Bi₆O₈Se (R3̄) by DFT-LDA -> calculated electronic band gap 1.84 eV
Ti2FeIr2PdTl2 (P-4m2), on the lattice of Ti2FeIr2PdAl2 by PBEsol+SOC -> calculated electronic band gap 0.00 eV
CsCrSb₂S₇ (C2) by r2SCAN+rVV10 -> calculated electronic band gap 1.61 eV
RuCo₃Ni₂ (Amm2) by PBEsol+DMFT -> calculated electronic band gap 0.00 eV
Al3Ga4P6As (R3m) by r2SCAN0 -> calculated electronic band gap 2.68 eV
Cr4Ga (I4/m), on the lattice of Fe4Ga by DFT (PBEsol) -> calculated electronic band gap 0.00 eV
NbAu (P4/mmm), +2% biaxial strain in the (001) plane, other dimensions held by HISS -> calculated electronic band gap 0.00 eV
B₆N₅Sb (Cm) by mTASK -> calculated electronic band gap 0.00 eV
hexagonal close-packed Ar, under an applied pressure of 1 GPa by HSE06+D3 -> calculated electronic band gap 10.43 eV [experimental value: Ar (Fm-3m) at ambient pressure: band gap 14.15 eV]
In₆N₅As (P31m), under uniaxial strain of -0.8% in the [112̄0] direction by HSE06 hybrid DFT -> calculated electronic band gap 0.33 eV
Hf4NbC4 (I4/m), -3% biaxial strain in the (001) plane by LDA (VWN) -> calculated electronic band gap 0.00 eV
AgRu (P4/mmm), constrained to the AgCu lattice by DFT (PBEsol) -> calculated electronic band gap 0.00 eV
ordered GeSe₀.₅Te₀.₅, two-dimensional structure, uniaxial ε = -1.5% along the shortest lattice translation by HSE06 hybrid DFT -> calculated electronic band gap 0.81 eV
PtSeO4 (Cmcm), on the lattice of NiSeO4 by r2SCAN meta-GGA -> calculated electronic band gap 1.10 eV
alpha-MnMoO4-type CrVO4 (C2/m), at 1.5 GPa by HSE06 hybrid DFT -> calculated electronic band gap 3.26 eV [experimental value: CrVO4 (phase II) at ambient pressure: band gap 2.6 eV]
ZrTi2V6 (C2/m), at 15 GPa by optPBE-vdW -> calculated electronic band gap 0.00 eV
HfV₂C₂ (R3̄m), under uniaxial strain of +3% in the [112̄0] direction by MVS -> calculated electronic band gap 0.00 eV
C₁₄H₁₂N₂O₄ (P1̄) by rVV10 -> calculated electronic band gap 2.76 eV
BaRuO₄ (I4₁/amd), constrained to the CaRuO₄ lattice by DFT (PBEsol) -> calculated electronic band gap 0.39 eV
Ta2WAl (P4/mmm) by DFT (PBEsol) -> calculated electronic band gap 0.00 eV
MgHg₂S₃ (Cc), under uniaxial strain of +1.2% in the [010] direction by CAM-B3LYP -> calculated electronic band gap 4.15 eV
Ta5Mn4Ni (P4/mmm) by vdW-DF-C09 -> calculated electronic band gap 0.00 eV
C7H10O5 (P1), at 4 GPa by revPBE0 -> calculated electronic band gap 7.23 eV
Mn₂FeAl₅ (Amm2) by HSE06 hybrid DFT -> calculated electronic band gap 0.00 eV
HgSiS (P3m1) by HSE06 hybrid DFT -> calculated electronic band gap 0.77 eV
Mg₃TeSe₂ (Immm), (010) plane strained biaxially by -1% by HSE06 hybrid DFT -> calculated electronic band gap 1.50 eV
RbPbBi (P6₃mc) by HSE06 hybrid DFT -> calculated electronic band gap 0.46 eV
ZnHfO₃ (R3̄) by r2SCANh -> calculated electronic band gap 5.60 eV
BaSrCdLaTe4 (Imma), Imma order with 50% unlike pairs by HSEsol -> calculated electronic band gap 0.00 eV
PbMgSe2 (P4/mmm) by DFT (PBEsol) -> calculated electronic band gap 0.00 eV
Sr₃Fe₃Si₂NbO₁₄ (P321), collinear up-up-down state by DFT-LDA -> calculated electronic band gap 0.73 eV
W₂SnSe₄Te₂ (P3m1) by HSE06 hybrid DFT -> calculated electronic band gap 0.00 eV